Compound, Symmetry, System, experimental value, Method, Remark, Result
ordered Sr0.5Ca0.5HfN2, #99, -, -, r2SCAN, -, hole effective mass m_h* harmonically averaged over directions 0.620 m₀
YFI2, #194, -, -, DD-RSH-CAM, -, calculated minimum direct band gap 4.471 eV
MnZn3Te4, P-42m, -, -, PBEsol, -, hole effective mass m_h* harmonically averaged over directions 0.362 m₀; arithmetic mean of the Voigt and Reuss shear moduli 19.55 GPa; polycrystalline Young's modulus (Hill) 51.68 GPa; single-crystal elastic constant C11 65.76 GPa; single-crystal elastic constant C12 39.87 GPa; single-crystal elastic constant C13 39.48 GPa
ordered Mg0.4Cd0.2Zn0.4Te, #119, -, -, r2SCAN+D4, -, minimum optical phonon frequency ω_min at the Γ point (imaginary modes negative) 33.67 1/cm; mean clamped-ion dielectric constant 6.469; long-wavelength refractive index n_∞ averaged over polarisation directions 2.543
ordered Ta0.5Nb0.5W4Mo, #2, -, -, BEEF-vdW, -, atomic volume 16.4 Å³/atom
SrY2Al9, #166, -, -, revTPSS, doubtful: it includes the strain energy of another functional's geometry, formation energy -0.34 eV/atom
Bi3SbS4Br4, #1, -, -, SevenNet-0+D3(BJ) (machine-learned potential), -, atomic volume 27.0 Å³/atom
ordered In0.2Ga0.4Al0.4As, #119, -, -, GFN1-xTB (tight binding), -, arithmetic mean of the Voigt and Reuss shear moduli 23.27 GPa; polycrystalline Young's modulus (Hill) 61.96 GPa; single-crystal elastic constant C11 97.88 GPa; single-crystal elastic constant C12 35.97 GPa; single-crystal elastic constant C13 51.36 GPa; single-crystal elastic constant C33 77.79 GPa
ordered SnS0.2Se0.4Te0.4, #160, -, -, LDA, -, formation energy -0.34 eV/atom
BaZnO2, #152, -2% [1-100] uniaxial strain, unstrained BaZnO2 (P3121): volume = 16.84 Å³/atom (diffraction), r2SCAN, -, atomic volume 16.7 Å³/atom
ordered Ba0.5Sr0.5ScSe3, #8, -, -, r2SCAN+D3(BJ), doubtful: it includes the strain energy of another functional's geometry, formation energy -1.86 eV/atom
ScIrRhGa, #216, -, -, r2SCAN, without LO-TO splitting, maximum zone-center phonon frequency (no LO-TO splitting) 278 1/cm